First-principles data

- rutile IrO$_{2}$: rSCAN mean atomic volume 10.7 Å³/atom; vs expt.: volume 10.68 Å³/atom (diffraction)
- WNi6Sn (space group P4/mmm): BEEF-vdW ΔH$_{f}$ -0.10 eV per atom
- Cd$_{2}$HfO$_{4}$ (space group C2/m): hybrid DFT (HSE06) calculated E$_{g}$^dir 3.242 eV
- CuPS$_{3}$ (space group P4$_{2}$/mnm), at 4 GPa: DFT (r2SCAN) (remark: without LO-TO splitting) highest Γ-point phonon frequency 586 1/cm
- Zr3HfCN3 (space group P4mm): DFT (PBEsol) intrinsic resistivity at 300 K 15.0 μΩ-cm
- EuFCl (space group P4/nmm): hybrid DFT (HSE06) largest on-site spin moment 6.879 μB
- TaSb$_{4}$ (space group C2/c): PET-OMat-S (machine-learned potential) ΔH$_{f}$ 0.15 eV per atom
- CaPbSn$_{2}$Te$_{4}$ (space group P2/m): rev-vdW-DF2 mean atomic volume 34.2 Å³/atom
- Hf$_{2}$RuN (space group Immm): PET-OMat-S (machine-learned potential) polycrystalline shear modulus in the Voigt-Reuss-Hill approximation 52.28 GPa, modulus of elasticity (Hill average) 141.0 GPa, Poisson's ratio (Voigt–Reuss–Hill average) 0.348, polycrystalline longitudinal sound velocity 4.247 km s⁻¹, S-wave velocity of the polycrystalline material 2.048 km s⁻¹, Debye temperature Θ$_{D}$ from the average sound velocity 273.6 K
- ZrCoZn (space group Cmcm), -0.8% uniaxial strain along [001]: DFT (r2SCAN) calculated band gap 0.00 eV
- Ba$_{2}$TiS$_{2}$Te$_{2}$ (space group I4/mmm): DFT (r2SCAN) volumetric mass density 5.132 g/cc, average nearest-neighbor distance ⟨d$_{NN}$⟩ 2.812 Å, lattice constant a 4.892 Å, cell parameter along the c axis 17.35 Å, ⟨d⟩ from the Ti site to its 4 NNs 2.446 Å
- NiCu$_{2}$Pt (space group P4/mmm): r²SCAN+rVV10 ΔH$_{f}$ -0.06 eV per atom